Simulation summary

At the PBE+U level, CrFe$_{3}$O$_{16}$V$_{4}$ [C2] shows a net moment of 0.08 μB/atom.
According to GGA-PBE, a free-standing 2D crystal of S$_{4}$WZr has an energy of formation of -0.98 eV/atom.
At the GGA-PBEsol level, CrMnAs2 [Pmc21] shows a volume of 13.8 Å³/atom.
According to GGA-PBEsol, 2H-GeSi (under 2 GPa) has a theoretical smallest direct gap of 0.478 eV.
According to r2SCAN+D3(BJ), SSe$_{5}$ [P1] (uniaxially strained by -2% along [001]) has an energy relative to the unstrained cell of 0.846 meV/atom and a uniaxial stress, positive in tension of -0.469 GPa.
According to SevenNet-l3i5+D3(BJ) (machine-learned potential), BaK$_{2}$O$_{4}$Sn [C2/m] has a volume of 17.4 Å³/atom.
At the SevenNet-l3i5 (machine-learned potential) level, Pb2HfNbO6 [P4/mmm] shows a lowest optical phonon at the zone centre (negative if imaginary) of -82.75 cm⁻¹.
When AsGa (F-43m) is measured, the volume is 22.59 Å³/atom (diffraction). According to GGA-PBEsol, 2H-AsGa has a volume of 22.7 Å³/atom.
According to r²SCAN, RuNi3Si8 [P4/mmm] has a theoretical band gap of 0.00 eV.
At the GGA-PBE level, As$_{3}$Ga$_{5}$InP$_{3}$ [Pm] (uniaxially strained by +3% along [001]) shows a theoretical smallest direct gap of 0.500 eV.
At the GGA-PBEsol level, Mg$_{2}$N$_{4}$SiSn [I$\bar{4}$] (-1% isotropic strain within the (001) plane) shows a volume of 12.1 Å³/atom.
At the HSEsol level, NbO$_{6}$ScSr$_{2}$ [Amm2] (under biaxial strain of +3% in the (010) plane, other dimensions fixed) (remark: doubtful: the step to a band edge, which was taken from another method's bands, may not hold here) shows a theoretical band gap of 3.30 eV.
According to PBE+SOC, ClH$_{2}$Na$_{2}$Sb [Pm] (remark: doubtful: it includes the strain energy of another functional's geometry) has an energy of formation of -0.59 eV/atom.
At the r²SCAN level, a free-standing 2D crystal of Al$_{2}$H$_{8}$Mg (strained +1% along both in-plane axes) shows an electron affinity of 2.88 eV.
Measurements on CaCd2P2 (P-3m1) find a band gap of 1.58 eV (powder, photoluminescence). According to WC, CaCd$_{2}$P$_{2}$ [P$\bar{3}$m1] has a theoretical smallest direct gap of 0.846 eV.
According to GGA-PBE, BiCsF$_{6}$ [R$\bar{3}$] (under biaxial strain of +1% in the (0001) plane, other dimensions fixed) (remark: without LO-TO splitting) has a top optical phonon of 510 cm-1.
Measurements on unstrained Si2N2O (Cmc21) find a volume of 11.82 Å³/atom (diffraction). According to GGA-PBEsol, Si2N2O [Cmc21] (+1% biaxial strain in the (001) plane) has a volume of 12.2 Å³/atom.
As measured, unstrained BaO3Ti (P4mm) has an electron mass of 6.5 m_e. According to LAK, tetragonal BaO$_{3}$Ti [P4mm] (-3% isotropic strain within the (100) plane) has a mean electron mass of 0.72 m_e.
At the r²SCAN level, LuSi [Cmcm] (remark: doubtful) shows a volume of 19.8 Å³/atom.
Measurements on O3SrTi (Pm-3m) find a volume of 11.91 Å³/atom (diffraction). According to revPBE, cubic O$_{3}$SrTi [Pm$\bar{3}$m] has a volume of 12.4 Å³/atom.
At the SevenNet-l3i5 (machine-learned potential) level, SiC [R-3m] (-1.6% uniaxial strain along [11-20]) shows a lowest optical phonon at the zone centre (negative if imaginary) of 229.4 cm⁻¹.
Experimentally, unstrained AlTi (γ, P4/mmm) has a shear modulus of 70.1 GPa and a Young's modulus of 185 GPa (298 K). According to GGA-PBE, AlTi [P4/mmm] (with the lattice vectors of MnAl) has a density of states within about 0.2 eV of the Fermi level of 0.792 states/eV per atom, a mean Fermi velocity of 4.045 10⁵ m/s, a shear modulus (Hill average) of 95.14 GPa, a Young's modulus (Hill average) of 250.9 GPa, an elastic constant C11 of 321.1 GPa and an elastic constant C12 of 160.8 GPa.
At the GGA-PBEsol level, VW [Cmmm] shows a lattice constant a of 3.075 Å, a lattice constant b of 4.401 Å, a lattice constant c of 4.258 Å, a density of 13.53 g/cm³ and a mean distance to the nearest neighbour of 2.626 Å.
Experimentally, CdTe (F-43m) has a volume of 34.01 Å³/atom (diffraction). At the GGA-PBE level, rocksalt CdTe shows a volume of 28.7 Å³/atom.